DFT results

crystal  symmetry  system  functional  volume per atom [Å3/atom]  expt.
CaPdSb2O6  R3  -  PBEsol  14  -
elpasolite BiAgCs$_{2}$Cl$_{6}$  -  -2.4% equibiaxial strain in (001)  PBEsol  30  unstrained BiAgCs2Cl6 (Fm-3m): volume = 31.43 Å³/atom (293 K, diffraction)
α-B  R-3m  -  r2SCAN  7  volume = 7.32 Å³/atom (diffraction)
tetragonal InZn$_{2}$AgSe$_{4}$  #121  -  PBEsol  25  -
AlAs  P42/mnm  -  GFN1-xTB (tight binding)  23  AlAs (F-43m): volume = 22.67 Å³/atom (diffraction)
hexagonal Fr$_{6}$Se$_{2}$IBr  #187  -  HSE12  61  -
In2Ga2P3As  P-4m2  -  PET-OMAD-S (machine-learned potential)  23  -
orthorhombic ordered BaS$_{0.25}$Se$_{0.75}$  #65  +2.4% equibiaxial strain in (100)  PET-OMAD-S+D3(BJ) (machine-learned potential)  34  -
SrAuSb  P-6m2  -  MACE-MPA-0 (machine-learned potential)  29  SrAuSb (P63/mmc): volume = 27.40 Å³/atom (diffraction)
PtCu4  I4/m  -  AM05  12  -
monoclinic Sn$_{2}$Cu$_{2}$Sr  #12  +1% axial strain in the [001] direction  r2SCAN  22  -
orthorhombic Ag$_{2}$AuNi$_{5}$  #42  -  EAM (force field)  14  -